Calculated properties

With B3LYP, we obtain for Pb2NbO2(SeO3)2Cl (space group P21) (remark: it relaxed far from the starting structure) a theoretical direct band gap of 4.17 eV.
With optB86b-vdW, we obtain for yellow-phase CsPbI3 a theoretical direct band gap of 2.47 eV.
With vdW-DF-cx, we obtain for Pr2Te4O11 (space group C2/c) (remark: 4f levels left out) a theoretical direct band gap of 3.31 eV.
Calculations on NaNO2 (space group Imm2, #44) with HSE06 hybrid DFT yield a theoretical direct band gap of 4.70 eV. Experimentally, it has an optical gap of 3.22 eV (77 K, optical absorption onset).
With DD-RSH-CAM with spin-orbit coupling, we obtain for Tl2Hg3Te4 (space group C2/c, #15) (based on the r²SCAN-rVV10 crystal structure) a theoretical direct band gap of 1.17 eV. As measured, it has an optical gap of 0.9 eV (at an unstated temperature).
Calculations on CrBr3 (space group R-3) with BLYP (remark: it relaxed far from the starting structure) yield a theoretical direct band gap of 1.48 eV. In experiments on CrBr3 (R-3), the optical gap is 1.48 eV (1.6 K, photoluminescence).
Calculations on rhombohedral perovskite CsGeBr3 (based on the r²SCAN-rVV10 crystal structure) with DD-r2SCANH with spin-orbit coupling yield a theoretical direct band gap of 2.00 eV.
With DFT (PBE), we obtain for β-NaFeO2-type LiInS2 a theoretical direct band gap of 2.20 eV. In the lab, it shows a band gap of 3.57 eV (orthorhombic wurtzite-type (beta-NaFeO2 type), single crystal, 300 K, optical absorption edge).
With HSE06 hybrid DFT, we obtain for Rb2CuCl4 (space group Cmce, #64) a theoretical direct band gap of 3.20 eV.
With HISS, we obtain for LaCuOTe (space group P4/nmm, #129) (at the r2SCAN geometry) a theoretical direct band gap of 2.57 eV. Experiment gives it a band gap of 2.4 eV (powder, optical measurement).
With B3LYP, we obtain for double perovskite La2MgTiO6 a theoretical direct band gap of 5.18 eV.
With PBE0, we obtain for geversite (PtSb2) a theoretical direct band gap of 0.85 eV. Experimentally, it has a smallest direct gap of 0.4 eV.